## Zr₃Ti₂Ag (P4/mmm, tetragonal)
r2SCAN meta-GGA results
density of states within about 0.4 eV of the Fermi level: 1.073 states/eV per atom

## Ca₃Al₂Se₆ (R3, rhombohedral)
DFT (PBEsol) results
lowest optical phonon at the zone centre (negative if imaginary): 39.57 cm⁻¹
mean electronic relative permittivity: 5.492
long-wavelength refractive index (mean over directions): 2.344
birefringence (extraordinary less ordinary index): -0.020

## ordered SnSe₀.₅Te₀.₅ (R3̄m, rhombohedral), constrained to the Pb₂SeTe lattice
DFT (PBEsol) results
lowest optical phonon at the zone centre (negative if imaginary): -54.09 cm⁻¹

## Cr6Al2GaC3 (C2/m)
PBEsol+SOC results
net moment: 0.33 μB/atom

## pyrite PtN₂
DFT (PBEsol) results
remark: without LO-TO splitting
top optical phonon: 914 cm-1
experiment: highest zone-centre phonon 892 cm⁻¹ (Raman)

## ordered Sr₀.₅Ca₁.₅Li (P4mm, tetragonal)
r2SCAN meta-GGA results
resistivity from phonons at 300 K (in the basal plane): 11.49 μΩ cm
resistivity from phonons at 300 K (along c): 11.80 μΩ cm
electron-phonon coupling constant λ: 0.187
electrons' mean free path at 300 K: 15.41 nm

## wolframite-type GaTaO₄, -1.2% isotropic strain within the (001) plane
rev-vdW-DF2 results
calculated band gap: 3.58 eV
experiment: unstrained GaTaO4 (P2/c): band gap 4.61 eV (powder, diffuse reflectance)

## 2H-NbS₂ (P6₃/mmc, hexagonal)
DFT-LDA results
remark: without LO-TO splitting
top optical phonon: 416 cm-1
experiment: NbS2 (3-layer polytype, R3m): highest zone-centre phonon 450 cm⁻¹ (Raman spectroscopy)

## Mn₄Pt₃Ni (P4/mmm, tetragonal)
r2SCAN meta-GGA results
density: 12.49 g/cm³
mean distance to the nearest neighbour: 2.643 Å
lattice constant a: 2.933 Å
lattice constant c: 13.35 Å
mean distance from the Pt site to its 8 nearest neighbours: 2.701 Å

## V₅Ru (Cmmm, orthorhombic)
r2SCAN+SOC results
density of states within about 0.2 eV of the Fermi level: 0.961 states/eV per atom

## YBaCuFeO5 (P4mm), +2% uniaxial strain along [001]
r2SCAN meta-GGA results
remark: not the ground state
calculated band gap: 0.00 eV

## RbRhTe₂ (R3̄m, rhombohedral)
DFT (PBEsol) results
remark: doubtful
static permittivity: 19.1